DFT results

Calculations on P substituting for S (P_S) (site 1 of 3) in Pt3S3Se2Te [P3m1, #156] (1-in-12 replacement) with r2SCAN+D3(BJ) yield a lattice constant a of 3.695 Å, a unit-cell edge length c of 15.21 Å, an average bond length at the dopant site (3 nearest neighbors) of 2.414 Å and a change in cell volume per atom of -0.477 %.
With DFT-PBEsol, we obtain for a (110) slab of Pt5Rh4 (≈12-Å-thick layer, film plane {100} in the underlying cubic frame) a lattice constant a of 3.854 Å, a unit cell dimension b of 11.57 Å, an average nearest-neighbor distance of 2.675 Å and a distance between the outermost atomic planes of 9.521 Å.
Calculations on Na substituting for Mg (Na_Mg) (site 1 of 2) in Mg2O4Si [P-3m1, #164] (1-in-12 replacement) with DFT (r2SCAN) yield a lattice constant a of 6.030 Å, a unit-cell edge length c of 4.782 Å, an average bond length at the dopant site (6 nearest neighbors) of 2.371 Å and a change in cell volume per atom of 3.188 %.
Calculations on GeS2 [Fdd2] with DFT-PBEsol yield a lattice constant a of 10.99 Å, a unit cell dimension b of 22.55 Å and a unit-cell edge length c of 7.986 Å. Experiment gives it a = 11.66, b = 22.34, c = 6.86 Å (diffraction, on the paper's own axes).
With DFT-PBEsol, we obtain for Li substituting for vanadium (Li_V) in tetragonal LaO4V [I4_1/amd, #141] (1-in-6 replacement) a lattice constant a of 7.433 Å, a unit-cell edge length c of 6.516 Å, an average bond length at the dopant site (4 nearest neighbors) of 1.870 Å and a change in cell volume per atom of 0.479 %.
With DFT-PBEsol, we obtain for Cr substituting for Mn (Cr_Mn) (site 2 of 2) in GaGeMn6 [P-6m2, #187] (1-in-18 replacement) (remark: doubtful) a lattice constant a of 5.025 Å, a unit-cell edge length c of 4.102 Å, an average bond length at the dopant site (12 nearest neighbors) of 2.546 Å and a change in cell volume per atom of 1.711 %.
Calculations on Cd substituting for In (Cd_In) (next to 4 Sb) in In3NSb2 [I-4m2, #119] (1-in-15 replacement) with DFT (r2SCAN) yield a lattice constant a of 4.229 Å, a unit-cell edge length c of 18.25 Å, an average bond length at the dopant site (4 nearest neighbors) of 2.736 Å and a change in cell volume per atom of -0.406 %.
With DFT-PBEsol, we obtain for Se substituting for N (Se_N) in antiperovskite Co4N (1-in-8 replacement) a lattice constant a of 3.708 Å and a change in cell volume per atom of 3.035 %.
Calculations on Al3CuPt [P3m1, #156] with DFT (r2SCAN) yield a lattice constant a of 4.202 Å, a unit-cell edge length c of 5.033 Å, a D_calc of 7.329 g/cm3, an average nearest-neighbor distance of 2.476 Å and a shortest interatomic contact of 2.445 Å.
Calculations on Ga substituting for Cd (Ga_Cd) in Cd2HgMgTe4 [Amm2, #38] (1-in-8 replacement) with DFT (r2SCAN) yield a lattice constant a of 4.649 Å, a unit cell dimension b of 9.203 Å, a unit-cell edge length c of 13.06 Å, an average bond length at the dopant site (4 nearest neighbors) of 2.767 Å and a change in cell volume per atom of -0.077 %.
With hybrid DFT (HSE06), we obtain for Ga substituting for In (Ga_In) (next to 4 P) in AlIn4P3Sb2 [I-4m2, #119] (1-in-12 replacement) a lattice constant a of 4.279 Å, a unit-cell edge length c of 30.24 Å, an average bond length at the dopant site (4 nearest neighbors) of 2.427 Å and a change in cell volume per atom of -1.477 %.
Calculations on Al2Pd [Fm-3m, #225] with DFT-PBEsol yield a lattice constant a of 5.889 Å.
With DFT (r2SCAN), we obtain for Pb4Se5Sr [Immm, #71] a lattice constant a of 4.387 Å, a unit cell dimension b of 6.197 Å, a unit-cell edge length c of 21.95 Å, a D_calc of 7.299 g/cm3, an average nearest-neighbor distance of 3.094 Å and a shortest interatomic contact of 3.088 Å.
Calculations on Pb substituting for Ga (Pb_Ga) in Ga4LaY3 [P4/mmm, #123] (1-in-16 replacement) with DFT (r2SCAN) yield a lattice constant a of 5.145 Å, a unit-cell edge length c of 7.275 Å, an average bond length at the dopant site (14 nearest neighbors) of 3.405 Å and a change in cell volume per atom of 1.461 %.
Calculations on Sn substituting for As in SrFeRhAs2 [I-4m2] (25% Sn) with DFT (r2SCAN) yield a lattice constant a of 4.116 Å, a unit-cell edge length c of 11.66 Å, an average bond length at the dopant site (4 nearest neighbors) of 2.558 Å and a change in cell volume per atom of 3.251 %.
With rVV10, we obtain for Si substituting for W (Si_W) in 2H-Se2W (1-in-8 replacement) a lattice constant a of 3.400 Å, a unit-cell edge length c of 13.02 Å, an average bond length at the dopant site (6 nearest neighbors) of 2.542 Å and a change in cell volume per atom of 1.581 %.
Calculations on As substituting for Se (As_Se) in S2Sb6Se2Te5 [C2/m, #12] (16.7% As doping) with r2SCAN+D3(BJ) yield a lattice constant a of 21.38 Å, a unit cell dimension b of 4.145 Å, a unit-cell edge length c of 10.42 Å, an average bond length at the dopant site (6 nearest neighbors) of 2.916 Å and a change in cell volume per atom of -0.823 %.
With DFT (r2SCAN), we obtain for SbSc2Se [P-6m2, #187] a lattice constant a of 4.009 Å, a unit-cell edge length c of 6.728 Å, a D_calc of 5.154 g/cm3, an average nearest-neighbor distance of 2.848 Å and a shortest interatomic contact of 2.834 Å.
With DFT (r2SCAN), we obtain for Ga substituting for Zn (Ga_Zn) in F6MgRb2Zn [P4/mmm, #123] (1-in-4 replacement) a lattice constant a of 5.807 Å, a unit-cell edge length c of 4.100 Å, an average bond length at the dopant site (6 nearest neighbors) of 2.132 Å and a change in cell volume per atom of 1.719 %.
With DFT (r2SCAN), we obtain for Ti5Ru2C3 [R-3m] a lattice constant a of 3.010 Å and a unit-cell edge length c of 46.34 Å.
With hybrid DFT (HSE06), we obtain for Si substituting for Al (Si_Al) in AlI4Na [I-4, #82] (1-in-8 replacement) a lattice constant a of 7.308 Å, a unit-cell edge length c of 11.26 Å, an average bond length at the dopant site (4 nearest neighbors) of 2.610 Å and a change in cell volume per atom of 1.159 %.
Calculations on Co2GaGe2 [P-3m1, #164] with DFT (r2SCAN) yield a lattice constant a of 4.054 Å and a unit-cell edge length c of 4.718 Å.
With DFT (r2SCAN), we obtain for Ga substituting for Zn (Ga_Zn) in La2PdZn [P2_1/m, #11] (1-in-8 replacement) a lattice constant a of 6.063 Å, a unit cell dimension b of 4.701 Å, a unit-cell edge length c of 8.108 Å, an average bond length at the dopant site (9 nearest neighbors) of 3.104 Å and a change in cell volume per atom of 0.148 %.
With DFT (r2SCAN), we obtain for In2SeTe [R-3m, #166] a lattice constant a of 4.293 Å, a unit-cell edge length c of 20.82 Å, a D_calc of 6.538 g/cm3, an average nearest-neighbor distance of 2.996 Å and a shortest interatomic contact of 2.964 Å.